barium bismuthate (R3) was studied in MACE-MPA-0 (machine-learned potential), where its formation energy equals -1.90 eV/atom.
Sc2Zn2Sn (Cmmm) was studied in vdW-DF3-opt1, where its formation energy equals -0.53 eV/atom.
Within PET-OMAD-S (machine-learned potential), Mg2CdZnTe4 (Pmm2) is found to have a Voigt–Reuss–Hill shear modulus of 13.78 GPa, an aggregate Young's modulus Y (VRH) of 36.97 GPa, a VRH Poisson's ratio of 0.342, a vL (polycrystal) of 3.470 km s⁻¹, a S-wave velocity of the polycrystalline material of 1.702 km s⁻¹ and a θD^el of 178.9 K.
W2IrNi (P4/mmm) was studied in PET-OMat-S (machine-learned potential), where its Voigt–Reuss–Hill shear modulus equals 128.3 GPa, its aggregate Young's modulus Y (VRH) equals 334.0 GPa, its C11 equals 362.9 GPa, its C12 equals 258.9 GPa, its C13 equals 212.9 GPa and its C33 equals 438.1 GPa.
Within PET-OMat-S (machine-learned potential), KLi4NBr2 (R-3m) is found to have a volume of 18.7 Å³ per atom.
CaTaNO2 (P4mm) was studied in DD-r2SCANH, where its calculated lowest direct band-gap energy E_dir equals 4.179 eV. In the lab, CaTaNO2 (orthorhombic perovskite, Pnma) shows a band gap of 2.4 eV (powder, diffuse reflectance).
magnesium indium selenide (I-42m) was studied in AM05, where its calculated lowest direct band-gap energy E_dir equals 1.079 eV.
CuAgBr2Cl2 (C2) was studied in r2SCAN+D3(BJ) (remark: not the ground state), where its calculated VBM–CBM gap equals 0.00 eV.
Within LDA, PdMn7 (Fm-3m) is found to have a DOS within ~0.2 eV of EF of 1.629 states/eV per atom and a largest local magnetic moment (spin contribution) of 0.020 μB.
RuIr3 (Fmmm) was studied in mBEEF, where its calculated VBM–CBM gap equals 0.00 eV.
HfSnO4 (C2/c) (under biaxial strain of +0.75% in the (100) plane) was studied in r2SCAN+SOC, where its energy difference ΔE with respect to the unstrained lattice equals 1.656 meV per atom and its ⟨σ∥⟩ (tension positive) equals 3.080 GPa.
Within rMS-RPBEl, V2Cu2C (R-3m) is found to have a volume of 11.6 Å³ per atom.
Within r²SCAN, NaBC (P-6m2) is found to have a compression modulus of 144 GPa.
Cu2CdGeS2Te2 (C2) was studied in LDA, where its volume equals 22.8 Å³ per atom.
Within r²SCAN, W3Fe5 (P4/mmm) is found to have a calculated VBM–CBM gap of 0.00 eV.
ScCuSi (P-62m) was studied in r²SCAN (remark: doubtful), where its 300 K lattice-scattering resistivity in the basal plane equals 42.84 μΩ-cm, its phonon-induced electrical resistivity in the c direction at 300 K equals 17.77 μΩ-cm, its λep equals 0.120 and its electron mean free path at 300 K equals 15.78 nm.